Compound & Symmetry & System & Method & Remark & Calculated smallest direct gap [eV] & measured \\
\hline
Al2GaAs3 & P3m1, trigonal & biaxial ε∥ = +2%, (10-10) plane & WC & - & 0.785 & - \\
LiAlSe2 (lithium aluminum diselenide) & I-42d, tetragonal & - & r2SCAN+D4 & - & 3.511 & LiAlSe2 (Pna21): band gap 3.6 eV (powder, optical band gap) \\
SrBi2ZrO6 & R3 & at 2 GPa & HSE12s & - & 4.350 & - \\
ordered NaAlS0.5Te0.5Se & C2, monoclinic & at the lattice parameters of Ag2Al2STeSe2 & MS0 & doubtful: the cell isn't fully relaxed & 3.692 & - \\
SnZrBa2N4 & I-4, tetragonal & - & HSE06 & - & 3.086 & - \\
Sr6S5Se & C2/m, monoclinic & biaxial ε∥ = +2.25%, (001) plane & r2SCAN & - & 3.241 & - \\
Hf3N4 & C2/m & -0.75% biaxial strain in the (001) plane & LDA & - & 0.822 & unstrained Hf3N4 (I-43d): band gap 1.8 eV (at an unstated temperature, by x-ray absorption and emission) \\
Li2GeSe2Te & Imm2, orthorhombic & - & HSE06 & - & 2.057 & - \\